Within CAM-B3LYP, TaNO [I41md] is found to have a calculated direct gap E_g,dir of 5.920 eV. Measurements on TaNO (C2/m) find a smallest direct gap of 2.59 eV (powder, optical).

CdGa4Sb4Se [R3m] was studied in DFT-HSE06, where its calculated direct gap E_g,dir equals 0.715 eV and its orientationally averaged effective hole mass (harmonic average) equals 0.101 m₀.